K₂Pb₇ intermetallic (P-3m1, trigonal)
functional: r2SCAN meta-GGA
cell volume per atom: 35.0 Å³/atom

Cd₃MgSe₂TeS (Pm, monoclinic)
functional: DFT (PBE)
cell volume per atom: 30.0 Å³/atom

cubic ZnS
functional: SevenNet-0 (machine-learned potential)
Hill-averaged shear modulus GH: 31.68 GPa
modulus of elasticity (Hill average): 82.80 GPa
elastic stiffness constant C11: 98.60 GPa
elastic stiffness constant C12: 57.90 GPa
elastic stiffness constant C44: 42.62 GPa
ν_VRH: 0.307
observed: shear modulus = 30.9 GPa (isotropic average of measured elastic constants), Young's modulus = 74.5 GPa (zinc blende), C11 = 104 GPa (cubic, single crystal), C12 = 65.3 GPa (single crystal, 300 K), C44 = 44.83 GPa (cubic, single crystal, 300 K, ultrasonic), Poisson's ratio = 0.31 (cubic, polycrystal, 293 K)

ordered PtCd₀.₅Zn₀.₅, (110)-oriented film, thickness t ≈ 8 Å
functional: r2SCAN meta-GGA
vacuum work function: 4.56 eV

Hf2SSeTe2 (Cm)
functional: PBE+D3(BJ)
unit-cell parameter a: 14.22 Å
lattice constant b: 3.742 Å
c-axis lattice parameter: 6.531 Å

half-Heusler NiScSb, Sc_{Ni}[0], 24-atom simulation cell, with respect to the elemental phases
functional: r2SCAN meta-GGA
ΔEf: 4.60 eV

CuO (copper oxide), (101)-oriented film, ~10 Å thick, outermost O replaced by Se
functional: RPBE+D3
vacuum work function: 4.84 eV

LiCu3Al4O8 (C2), Zn substituting for Al (site 1 of 3), 1 in 8
functional: PBE+D3
remark: doubtful: it includes the strain energy of another functional's geometry
substitution energy: 3.90 eV